Task: estimate the DFT-PBE result for Ta2MoC3 [I4/mmm, no. 139] (-2% uniaxial strain along [100]).
Answer: lattice parameter c 13.41 Å, volumetric mass density 12.55 g/cc, average nearest-neighbor distance 2.188 Å, minimum first-shell coordination distance d_min of Mo 2.208 Å, maximum distance from Mo to its first-shell neighbors 2.256 Å and mean strain normal to the load axis 0.537 %

Q: What does GFN1-xTB (tight binding) give for Ge5Si3 [P3m1, no. 156] (at 6 GPa) (remark: without LO-TO splitting)?
A: The ω_max(Γ) is 485 cm⁻¹.

Task: estimate the PET-OMAD-S (machine-learned potential) result for ditungsten carbide [Pnnm, no. 58].
Answer: elastic-constant Debye temperature TD 413.8 K
In experiments on W2C (phase not stated), the Debye temperature is 330 K.

Task: estimate the DFT-r2SCAN result for Hf2CN [Cm, no. 8] (remark: doubtful: it includes the strain energy of another functional's geometry).
Answer: E − E(C2/m ordering) -0.627 meV/atom

Task: estimate the WC result for SiO2 [Ima2] (+1% biaxial strain in the (001) plane).
Answer: average electron effective mass 1.25 m₀
In the lab, SiO2 (amorphous) shows an electron mass of 0.5 m_e (film, tunnelling effective mass, thermally grown thin oxide, Fowler-Nordheim tunnelling).

Task: estimate the DFT-PBE result for InYAl2N4 [P-42m, no. 111].
Answer: B0 144 GPa

Q: What does DFT-PBE give for TaMoCo6 [P-6m2, no. 187]?
A: The heat of formation is -0.15 eV atom⁻¹.

Q: What does DFT (LDA) give for Ge2STe [Pm]?
A: The calculated Eg is 0.38 eV.

Q: What does DFT-PBE give for PtNi3Si4 [Cmc2_1, no. 36] (-0.8% uniaxial strain along [010])?
A: The unit cell dimension a is 6.846 Å, the b is 11.44 Å, the lattice parameter c is 5.322 Å, the volumetric mass density is 7.707 g/cc, the average nearest-neighbor distance is 2.322 Å and the minimum first-shell coordination distance d_min of Ni is 2.304 Å.

Task: estimate the PET-MAD-S 1.6 (machine-learned potential) result for Sr2ZrTiO6 [I4/m, no. 87] (-0.75% biaxial strain in the (100) plane).
Answer: E(ε) − E(0) 1.489 meV/atom and average in-plane stress (tensile positive) -2.538 GPa

Task: estimate the PET-OMat-S (machine-learned potential) result for MnFe2 [P-3m1] (-4.5% biaxial strain in the (0001) plane).
Answer: lowest optical-branch frequency at the BZ center (negative for an imaginary mode) 153.9 cm⁻¹

Q: What does vdW-DF-C09 give for GaAlO3 [Cm, no. 8]?
A: The average electron effective mass is 0.30 m₀.

Q: What does DFT (LDA) give for SnWSe4 [P-6m2, no. 187]?
A: The density of states within about 0.2 eV of the Fermi energy is 0.324 states/eV per atom, the Hill-averaged shear modulus GH is 21.49 GPa, the E_VRH is 56.26 GPa, the elastic tensor component C11 is 122.5 GPa, the elastic tensor component C12 is 33.07 GPa and the elastic tensor component C13 is 29.88 GPa.

Q: What does PBE+D3(BJ) give for BiSbSe3 [R3m, no. 160] (+1% biaxial strain in the (0001) plane, other dimensions held)?
A: The average nearest-neighbor distance is 2.876 Å, the minimum first-shell coordination distance d_min of Bi is 2.867 Å and the maximum distance from Bi to its first-shell neighbors is 3.069 Å.

Task: estimate the DFT-PBEsol result for KScHf2O6 [Amm2, no. 38] (on the lattice of KScTi2O6).
Answer: hole eff. mass (directional harmonic avg.) 1.569 m₀

Q: What does SevenNet-0 (machine-learned potential) give for TaNbAs2P2 [Cm, no. 8]?
A: The heat of formation is -0.56 eV atom⁻¹.

Task: estimate the DFT-r2SCAN result for a sheet of CdBr2.
Answer: average nearest-neighbor distance 2.626 Å, thickness between the outermost atoms 3.242 Å, unit cell dimension a 4.132 Å and mean bond length between the Cd site and its 4 nearest neighbours 2.626 Å

Task: estimate the PET-MAD-S 1.6 (machine-learned potential) result for LiCaAlP2 [Pmmm, no. 47] (-0.75% biaxial strain in the (001) plane).
Answer: E(ε) − E(0) 0.494 meV/atom and average in-plane stress (tensile positive) -0.445 GPa

Q: What does DFT-PBE give for aluminum antimonate [P3_121, no. 152]?
A: The atomic volume is 16.4 Å³/atom.

Task: estimate the PBEsol0 result for ruthenium monosilicide [P2_13, no. 198] (on the lattice of CoSi) (remark: doubtful).
Answer: calculated lowest direct band-gap energy E_dir 1.278 eV

Q: What does GW (G0W0 from PBEsol) give for SnSi4C5 [P3m1, no. 156] (+1.5% biaxial strain in the (0001) plane)?
A: The calculated Eg is 1.75 eV.

Task: estimate the DFT-PBE result for an ultrathin sheet of Ge2S3Se.
Answer: calculated Eg 0.22 eV

Q: What does DFT-PBE give for CrMoN2 [P-3m1, no. 164] (+1% biaxial strain in the (10-10) plane) (remark: doubtful)?
A: The density of states within about 0.2 eV of the Fermi energy is 0.701 states/eV per atom, the mean carrier speed at the Fermi energy is 4.264 10⁵ m/s, the E(ε) − E(0) is 4.122 meV/atom and the average in-plane stress (tensile positive) is 7.387 GPa.

Q: What does DFT-PBE give for anti-K2NiF4-type Ca4Sb2O (-3% biaxial strain in the (001) plane)?
A: The E(ε) − E(0) is 17.61 meV/atom and the average in-plane stress (tensile positive) is -3.840 GPa.

Q: What does DFT-PBEsol give for TiSi6C7 [R3m] (-0.75% biaxial strain in the (0001) plane)?
A: The out-of-plane strain normal to (0001) is 0.226 %.

Task: estimate the DFT-PBEsol result for Hf2Ti2N3 [R3m] (on the lattice of Hf2Zr2N3).
Answer: density of states within about 0.2 eV of the Fermi energy 0.717 states/eV per atom

Q: What does DFT-PBE give for SnSe2 [I-42d] (remark: doubtful)?
A: The average electron effective mass is 0.27 m₀.
In the lab, SnSe2 (P-3m1) shows an electron mass of 0.4 m_e (single crystal, effective mass, n-type, uncertainty 0.2).

Task: estimate the DFT-PBE result for Cu4SiCO6 [C2, no. 5] (at 2 GPa).
Answer: maximum distance from C to its first-shell neighbors 1.324 Å and volume change -4.124 %

Task: estimate the MACE-MPA-0 (machine-learned potential) result for ZnGeO2 [P4/nmm, no. 129].
Answer: heat of formation -1.21 eV atom⁻¹

Q: What does HSE06@PBE give for beta-gallium(II) sulfide [P6_3/mmc, no. 194] (+3% biaxial strain in the (0001) plane)?
A: The calculated Eg is 1.78 eV.
Experimentally, unstrained GaS (beta, hexagonal layered, P63/mmc) has a band gap of 2.62 eV (single crystal, 10 K, optical transmission).

Task: estimate the DFT-PBE result for HfTiNi2Si4 [Pm, no. 6] (-1% uniaxial strain along [100]) (remark: doubtful: the k-mesh, or the interpolation on it, may be too coarse).
Answer: density of states within about 0.2 eV of the Fermi energy 0.578 states/eV per atom

Q: What does TPSS give for HfVSiGe [Cm] (remark: doubtful)?
A: The heat of formation is -0.33 eV atom⁻¹.